DFT results

Compound; Space group; Case; Theory; Remark; Formation energy from the elements [eV atom⁻¹]; lab value
GeBi2Te4; R-3m; -; r2SCAN+rVV10; -; -0.2; formation enthalpy -149.8 kJ/mol (powder, 298 K, EMF of concentration cells)
NbSSe; P3m1; -; rev-vdW-DF2; -; -1.0; -
Ba2CoZnSe6; Fm-3m; -; PBEsol; -; -0.8; -
NbMoSe4; Pm; -; r2SCAN+D3(BJ); -; -0.9; -
HfLi4Zn; F-43m; -; HSE06; doubtful: it includes the strain energy of another functional's geometry; 0.3; -
niobium diarsenide; C2/m; started as C2; MS2; doubtful: it includes the strain energy of another functional's geometry; -0.6; -
Mg3Zn2Se2Te3; Imm2; -; AM05; doubtful: it includes the strain energy of another functional's geometry; -0.7; -
MoCoNi2Si5; Imm2; -; RPA@r2SCAN; -; -0.2; -
CoCuAl; Imma; -; MACE-MPA-0 (machine-learned potential); -; -0.1; -
PbIn2SnO6; R-3; -; r2SCAN; -; -1.7; -
Cs2CdSnTeSe3; Cm; -; optB88-vdW; doubtful: it includes the strain energy of another functional's geometry; -0.9; -
La2Cu6Al; P-3m1; -; PBEsol; -; -0.1; -
Nb4AlGeC2; P-6m2; -; SCAN; doubtful: it includes the strain energy of another functional's geometry; -0.6; -
TiB3; R-3m; -; r2SCAN; -; -0.6; -
Ag9Al5Si; R3; -; BLYP; doubtful: it includes the strain energy of another functional's geometry; 0.0; -
C26H16Te2; P2_1/c; -; rVV10; -; 0.0; -
Rh4Ir2In2BC; I4/mmm; -; r2SCAN; -; -0.2; -
Co8NiAg; P3m1; -; SevenNet-0 (machine-learned potential); -; 0.1; -
Zn3PdGa2Al3; P-62m; -; HSE06; -; -0.2; -
IrCo3CuAl3; P4mm; -; MACE-MPA-0 (machine-learned potential); -; -0.3; -
Ga4Al3As7; R3; -; PET-MAD-S 1.6 (machine-learned potential); -; -0.5; -
MgTiAg4; Cmmm; -; MS-PBEl; -; -0.1; -
Ti2FeIr2CuGa2; I-4; -; optPBE-vdW; doubtful: it includes the strain energy of another functional's geometry; -0.5; -
KZrS2; R-3m; -; PBEsol+SOC; doubtful: it includes the strain energy of another functional's geometry; -1.6; -
Ta2GaC; R-3m; -; r2SCAN; -; -0.5; -
Y4SiPTe2; Imma; -; PET-OMAD-S (machine-learned potential); -; -1.3; -
Np2Rh2Al; P4/mbm; -; PET-OMat-S (machine-learned potential); -; -0.3; -
TaAlGe; Cmcm; -; r2SCAN; -; -0.2; -
HfAlNbN3; P3m1; -; WC; doubtful: it includes the strain energy of another functional's geometry; -1.6; -
TiNb3SSe7; P3m1; -; optB88-vdW; -; -1.0; -
Sc6In2ON; P4/mmm; -; HSE06; doubtful: it includes the strain energy of another functional's geometry; -1.4; -
SrZrSO6; P312; -; r2SCAN; -; -2.4; -